Simulation summary

* cubic thorium dioxide: PBEsol lattice parameter along the a axis 5.557 Å [lab value: a = 5.597 Å (cubic)]
* rock-salt thulium monotelluride, valence configuration includes 4f: revPBE E_f -1.53 eV atom⁻¹
* monoclinic CeNaP₂Se₆ [P2₁/c]: optB88-vdW lattice parameter along the a axis 12.200 Å, lattice parameter b 7.719 Å, unit cell dimension c 11.749 Å, β 111.72 deg
* rock-salt rubidium iodide [Fm3̄m]: RPBE zone-center TO phonon frequency 52.1 cm⁻¹ [lab value: zone-centre TO phonon = 75 cm⁻¹ (infrared reflectivity oscillator fit)]
* rock-salt NaF [Fm-3m]: PBE+D3 calculated E_gap 6.34 eV [lab value: band gap = 11.5 eV]
* antifluorite sodium sulfide [Fm3̄m]: AM05 c33 53.4 GPa, c44 17.1 GPa, c66 17.1 GPa [lab value: C44 = 21.3 GPa (antifluorite)]
* benitoite-type TiBaSi₃O₉: HSE06 bulk modulus 119 GPa [lab value: bulk modulus = 117.9 GPa (benitoite, low-pressure hexagonal, single crystal, single-crystal X-ray diffraction compression)]
* α-P4S3 [Pnma]: HSE06 atomic volume 31.4 A^3/atom [lab value: volume = 24.29 Å³/atom (diffraction)]
* fergusonite lanthanum niobate [C2/c]: r2SCAN0 atomic volume 13.8 A^3/atom [lab value: volume = 13.95 Å³/atom (diffraction)]
* rock-salt chromium nitride: PBEsol (remark: in its own antiferromagnetic order) net magnetization 0.00 μB per atom
* delafossite cuprous ferrite [R3̄m]: vdW-DF3-opt2 (remark: the same as without the splitting, since it is a metal in vdW-DF3-opt2) highest zone-center phonon frequency with LO-TO splitting 672 cm⁻¹
* orthorhombic CaNb₂O₆ (calcium metaniobate) [Pbcn]: BEEF-vdW E_f -2.90 eV atom⁻¹ [lab value: formation enthalpy = -2664 kJ/mol (powder, 298.15 K)]
* orthorhombic SnCu₂Tl₂S₄ [Ibam]: PBE calculated E_gap 0.20 eV [lab value: band gap = 1.4 eV (powder)]
* orthorhombic ScSI [Pmmn]: PBE0 E_f -1.87 eV atom⁻¹
* pyrope (Al₂Mg₃Si₃O₁₂): AM05 c33 278 GPa, c44 85.1 GPa, c66 85.1 GPa [lab value: C44 = 91.6 GPa (pyrope, garnet, single crystal, 298 K)]
* monoclinic TiS₃ (titanium trisulfide) [P2₁/m]: SCAN E_f -1.14 eV atom⁻¹
* PbFCl-type bismuth oxybromide, r2SCAN+rVV10 optimized structure: G0W0 from r2SCAN, plus r2SCAN's shift by spin-orbit coupling calculated smallest direct gap 3.51 eV [lab value: smallest direct gap = 3.0 eV (293 K, optical absorption)]
* orthorhombic VCu₂RbS₄ [Ama2]: PBE E_f -0.85 eV atom⁻¹
* orthorhombic Cu₂Cs₃I₅ [Pnma]: vdW-DF3-opt2 lattice parameter along the a axis 10.057 Å, lattice parameter b 11.536 Å, unit cell dimension c 14.108 Å [lab value: a = 10.174, b = 11.653, c = 14.362 Å (diffraction, on the paper's own axes)]
* K3Mo10O30 [C2/m]: r2SCAN+D3 atomic volume 13.9 A^3/atom [lab value: volume = 14.08 Å³/atom (diffraction)]
* monoclinic EuK₂SiSe₅ [P2₁/c]: vdW-DF-cx lattice parameter along the a axis 11.634 Å, lattice parameter b 9.752 Å, unit cell dimension c 8.780 Å, β 90.72 deg
* Cu3Mg(OH)6Cl2 [P-3m1]: r2SCAN+D3 μ_spin(Cu) 0.70 μ_B
* cubic V₂CuS₄ [Fd3̄m]: revTPSS E_f -0.75 eV atom⁻¹
* monoclinic Bi₃O₄Cl [C2/c], r2SCAN-optimized structure: an optimally tuned hybrid with spin-orbit coupling calculated smallest direct gap 3.69 eV